Simulation summary

r²SCAN with independent particles and HSE06's gap, at long wavelengths gives double perovskite Ba2MgO6W (Fm-3m) (at the r2SCAN geometry) an index of refraction (n) of 2.09 and a birefringence of 0.000.

r²SCAN+D3 predicts that hexagonal B2Ta has a ΔH_f of -0.71 eV per atom. Measurements on B2Ta (P6/mmm) find a formation enthalpy of -209.2 kJ/mol (298 K).

revTPSS gives hexagonal BFe2O12P3 (P6_3/m) a volume of 11.8 Å^3/atom. In the lab, it shows a volume of 11.52 Å³/atom (293 K, diffraction).

hybrid DFT (HSE06) predicts that Re4Si7 (Cm) has a volume of 13.6 Å^3/atom.

BLYP predicts that cristobalite-like BO4P has a computed minimum vertical gap between the valence and conduction bands of 7.26 eV.

PBE+U predicts that orthorhombic BaFe2Se3 (Pnma) has a volume of 27.4 Å^3/atom. As measured, it has a volume of 24.50 Å³/atom (5 K, diffraction).

r²SCAN+rVV10 predicts that tetragonal InLa4S9Sb (P4_12_12) has a ΔH_f of -1.90 eV per atom.

BEEF-vdW predicts that alpha-BeH2 (Ibam) has an isotropic shear modulus of 21.3 GPa, a Young's modulus (isotropic average) of 48.5 GPa, an isotropic Poisson ratio ν of 0.139, an elastic constant C11 of 41.6 GPa, an elastic constant C12 of 0.3 GPa and an elastic constant C13 of 0.7 GPa.

rev-vdW-DF2 predicts that orthorhombic CaMn2O4 (Pbcm) has a spin moment at the Mn site of 3.01 μ_B. Measurements on it find an ordered moment of 3.6 μB (orthorhombic, for Mn, 4.2 K).

DFT (r2SCAN) predicts that Na2SrGeS4 (R3c) has a length of lattice vector a of 23.673 Å and a unit cell dimension c of 6.948 Å. Experimentally, it has a = 23.543, c = 6.946 Å (296 K, diffraction).

revPBE+D3 gives NaO6Si2V pyroxene an isotropic shear modulus of 68.7 GPa, a Young's modulus (isotropic average) of 172 GPa, an isotropic Poisson ratio ν of 0.248, an elastic constant C11 of 227 GPa, an elastic constant C12 of 87.3 GPa and an elastic constant C13 of 51.8 GPa.

optB86b-vdW gives orthorhombic LuNi (Pnma) a volume of 18.2 Å^3/atom.

BLYP predicts that LiBaF3 (Pm-3m) has an ε(0) of 21.1. In the lab, LiBaF3 (Pm-3m) shows a static permittivity of 11.71 (cubic).

DFT (PBEsol) predicts that smithsonite (ZnCO3) (R-3c) has a ΔH_f of -1.49 eV per atom. As measured, it has a formation enthalpy of -810.7 kJ/mol (298 K).

rVV10 gives cubic CoSe2 (Pa-3) a spin moment at the Co site of 0.90 μ_B.

optB88-vdW predicts that cubic HoPt3 (Pm-3m) has a ΔH_f of -1.10 eV per atom.

revPBE gives pyrochlore Nd2O7Zr2 a maximum Gamma-point phonon wavenumber with the LO-TO correction of 714 cm^-1.

vdW-DF3-opt2 gives orthorhombic Ga2Ru (Fddd) a length of lattice vector a of 4.756 Å, a unit cell dimension b of 8.226 Å and a unit cell dimension c of 8.713 Å. When Ga2Ru (Fddd) is measured, a = 8.19, c = 8.712 Å (orthorhombic TiSi2 type, ceramic, powder XRD, on the paper's own axes).

LC-ωPBE predicts that tetragonal Ge2Na2Se6Zn (I4/mcm) (cell and ions relaxed in r2SCAN+rVV10) has a computed E_gap of 6.91 eV. Measurements on Ge2Na2Se6Zn (tetragonal) find a band gap of 2.36 eV.

DFT (PBEsol) predicts that cooperite (PtS) has a computed E_gap of 0.50 eV. Experiment gives it a band gap of 0.64 eV (thermal gap).

CAM-B3LYP predicts that KCu3S2 (C2/m) (on the r2SCAN structure) has a computed minimum vertical gap between the valence and conduction bands of 4.36 eV. In the lab, KCu3S2 (C2/m) shows a band gap of 1.46 eV (powder, UV-vis absorption).

HSE06, changed by as much as spin-orbit coupling changes the semilocal one gives orthorhombic Sb2Se3 (Pnma) (cell and ions relaxed in r2SCAN+rVV10) a computed E_gap of 1.31 eV. Experiment gives it a band gap of 1.2 eV (300 K).

HSE06, corrected for spin-orbit coupling predicts that Ba3MgSb2O9 (P63/mmc) has a computed minimum vertical gap between the valence and conduction bands of 4.94 eV.

revTPSS gives orthorhombic Br3Mo (Pmmn) (remark: it relaxed far from the starting structure) a ΔH_f of -0.61 eV per atom. When Br3Mo (phase not stated) is measured, the formation enthalpy is -284 kJ/mol (298 K).